Computed values

crystal	space group	functional	volume [Å³ per atom]	measured
orthorhombic AlNbO4	Cmmm	SevenNet-0 (machine-learned potential)	10.7	-
In8AsPSb6	Imm2	DFT-r2SCAN	33.1	-
ferroelectric LiNbO3	R3c	DFT-PBEsol	10.5	volume 10.63 Å³/atom (293 K, diffraction)
CoPd	C2/m	MEAM (force field)	12.9	-